Calculated properties

PBEsol run on MoZrN2 (space group P-6m2) finished: atomic volume = 11 Å3/atom
r2SCAN run on fluorite titanium(IV) oxide (space group Fm-3m) finished: atomic volume = 9 Å3/atom; vs expt.: TiO2 (P42/mnm): volume 10.39 Å³/atom (diffraction)
PBEsol run on Fe2GeSi (space group P-6m2), +3% biaxial strain in the (0001) plane finished: atomic volume = 14 Å3/atom
GFN1-xTB (tight binding) run on 1T-titanium(IV) selenide, at 6 GPa (remark: doubtful: it relaxed to a cell whose proportions differ from the given one's by over 8%) finished: atomic volume = 18 Å3/atom; vs expt.: TiSe2 (P-3m1) at ambient pressure: volume 21.80 Å³/atom (diffraction)
PBEsol run on ordered Si0.25Ge0.75O2 (space group Immm), (001) biaxial strain, ε = -1.5% finished: atomic volume = 9 Å3/atom
PET-MAD-S 1.6 (machine-learned potential) run on Sn2Pb3Se4Te (space group I4mm) finished: atomic volume = 30 Å3/atom
MACE-MPA-0 (machine-learned potential) run on NbVN2 (space group Pmma) finished: atomic volume = 10 Å3/atom
PBE+U run on Gd2PdGa8Al4 (space group P4/nbm) finished: atomic volume = 19 Å3/atom
PET-OMAD-S (machine-learned potential) run on Ta3WC2N2 (space group Cm), -2.4% biaxial strain in the (100) plane finished: atomic volume = 10 Å3/atom
Stillinger-Weber (force field) run on Zn7Se2Te5 (space group R3m), (0001) biaxial strain, ε = -1.6% finished: atomic volume = 26 Å3/atom
r2SCAN run on Ta2VC3 (space group Immm), (001) biaxial strain, ε = +2.4% finished: atomic volume = 11 Å3/atom
PET-OMat-S (machine-learned potential) run on dipotassium fluorophosphate (space group Pnma) finished: atomic volume = 17 Å3/atom; vs expt.: volume 16.29 Å³/atom (diffraction)